First-principles data

CGaTa2 MAX phase (P6_3/mmc), +1.2% uniaxial strain along [1-100] | r²SCAN | lowest ω_opt(Γ) (< 0 if imaginary) 63.78 cm⁻¹
β-P2W, -1% biaxial strain in the (001) plane | MS-B86bl | cell volume per atom 14.4 Å3/atom [measured: unstrained P2W (Cmc21): volume 14.64 Å³/atom (diffraction)]
CoIn2Sc3 (P4/mmm) | PBEsol+DMFT | largest local d moment surviving at long times in the paramagnet 0.519 μ_B | maximum equal-time d-shell moment 1.493 μ_B | m*/m_band 1.333
IrPtRhTi (Pmmm), +3% uniaxial strain along [100] | r²SCAN | D(E) averaged from about 0.2 eV below to about 0.2 eV above EF 0.495 states/eV per atom | Fermi velocity averaged over the Fermi surface 5.214 10⁵ m/s | strain energy per atom 12.47 meV atom⁻¹ | σ (uniaxial, tension positive) 9.116 GPa
Ir2Zn3 (P-3m1) | HSE06 (remark: doubtful) | D(E) averaged from about 0.2 eV below to about 0.2 eV above EF 0.299 states/eV per atom
CdHgSSe (R3m) | PBEsol | cell volume per atom 26.7 Å3/atom
HNbS2 (R3m) | PBEsol+DMFT | theoretical bandgap 1.70 eV
S2Ta3 (I4/mmm) | rVV10 | lowest ω_opt(Γ) (< 0 if imaginary) 60.23 cm⁻¹
TiAu2 (I4/mmm) | r²SCAN (remark: without LO-TO splitting) | highest phonon wavenumber at q = 0 (without LO–TO splitting) 220 cm⁻¹
AlIrS (Pmn2_1) | MACE-MPA-0 (machine-learned potential) (remark: without LO-TO splitting) | highest phonon wavenumber at q = 0 (without LO–TO splitting) 328 cm⁻¹
Cu2GeSe3 (Cc) | HISS | theoretical bandgap 1.13 eV [measured: band gap 0.81 eV (300 K, optical absorption edge)]
Pb5SSe4 (R3m) | PBEsol | CBM effective mass 0.36 m_0